Computed values

GFN1-xTB (tight binding) run on SiGe9 in R3m finished: average volume per atom = 24.1 A^3/atom
MACE-MPA-0 (machine-learned potential) run on TiBa₆SiO₁₀ in I4̄2m finished: average volume per atom = 18.1 A^3/atom
GGA-PBE run on scandium gallium aluminum nitride Sc₂GaAlN₄ in Cm finished: average volume per atom = 10.4 A^3/atom
GGA-PBE run on zinc-blende CdSe in F-43m finished: average volume per atom = 29.8 A^3/atom; vs experiment: CdSe (P63mc): volume = 28.05 Å³/atom (diffraction)
GGA-PBEsol run on ruthenium mercury carbide Ru₃HgC in Pm3̄m (remark: doubtful) finished: average volume per atom = 13.4 A^3/atom
SevenNet-l3i5 (machine-learned potential) run on BiTiO3 in R3m finished: average volume per atom = 13.2 A^3/atom
GFN1-xTB (tight binding) run on hexagonal boron nitride, +0.75% equibiaxial strain in (0001) finished: average volume per atom = 9.3 A^3/atom; vs experiment: unstrained BN (P63/mmc): volume = 9.04 Å³/atom (diffraction)
GGA-PBEsol run on rutile vanadium dioxide in P4₂/mnm finished: average volume per atom = 9.6 A^3/atom; vs experiment: volume = 9.77 Å³/atom (diffraction)